Calculated properties

InCo3BiS2 (R-3m) / PBEsol / DOS within ~0.2 eV of EF: 0.492 states/eV per atom / spin polarization around the Fermi energy: 28.58 % / max. atomic spin moment ms: 0.289 μ_B
Ti2W2MoS10, freestanding sheet / r2SCAN / formation enthalpy: -1.05 eV/atom
cubic Co3O4, (111) plane strained biaxially by +1.6% / PW91 / max. atomic spin moment ms: 2.267 μ_B [observed: unstrained Co3O4 (spinel, Fd-3m): ordered moment 3.26 μB (powder, for Co, 4.2 K, neutron diffraction)]
Ba2N (R-3m) / LDA / volume: 30.8 A^3/atom [observed: volume 35.03 Å³/atom (293 K, diffraction)]
ordered Zr0.5Hf0.5N (P-6m2) / revPBE (remark: doubtful) / average electron speed at the Fermi level: 4.769 10⁵ m/s
A15 V3Sn (Pm-3n), +0.5% biaxial strain in the (001) plane / PBE / ρ_calc: 7.349 g/cm^3 / average nearest-neighbour interatomic distance: 2.538 Å / minimum distance from V to its nearest neighbors: 2.458 Å / d_max from V to its first coordination shell: 3.056 Å / ε⊥ (normal to the (001) plane): -0.634 %
Cd4As2S (P3m1), (0001) plane strained biaxially by -1% / PBEsol / DOS within ~0.2 eV of EF: 0.098 states/eV per atom / elastic strain energy: 2.177 meV/atom / half-trace of the in-plane stress tensor (compression negative): -1.032 GPa
HfZrO4 (P-4m2), +3% biaxial strain in the (001) plane / mBJ+SOC / computed smallest valence-to-conduction band gap at the same k-point: 4.876 eV
η-AuSn4 (Ccce) / PET-MAD-S 1.6 (machine-learned potential) / volume: 25.6 A^3/atom [observed: AuSn4 (Aea2): volume 24.84 Å³/atom (diffraction)]
ordered Sn0.125Ge0.875 (R3), (0001) plane strained biaxially by +1.2% / PBE / ε⊥ (normal to the (0001) plane): -1.102 %
In2TeSe (Cm), Cm order with 41% unlike pairs / PBE+D3(BJ) / volume: 32.4 A^3/atom
Ti2AgZn (P4/mmm) / PBEsol / DOS within ~0.2 eV of EF: 1.267 states/eV per atom / average electron speed at the Fermi level: 2.946 10⁵ m/s / spin polarization around the Fermi energy: -2.59 % / max. atomic spin moment ms: 0.068 μ_B
B4NSb3 (Pmm2) / PET-MAD-S 1.6+D3(BJ) (machine-learned potential) / formation enthalpy: 0.48 eV/atom
CoAgTe4 (P2_1/c) / PBEsol / mean bond length between the Ag site and its 6 nearest neighbours: 2.845 Å
SnGe2S3 (Cm) / GW (G₀W₀@PBE) (remark: doubtful: the gap is so narrow that the bands may be crossed or inverted) / computed smallest valence-to-conduction band gap at the same k-point: 0.091 eV
ordered W0.5Mo0.5S1.5Te0.5 (P3m1), (0001) plane strained biaxially by +3% / PBE+D3(BJ) / unit-cell parameter a: 3.331 Å / cell parameter along the c axis: 12.31 Å / ρ_calc: 7.068 g/cm^3 / average nearest-neighbour interatomic distance: 2.483 Å / minimum distance from S to its nearest neighbors: 2.425 Å / d_max from S to its first coordination shell: 2.444 Å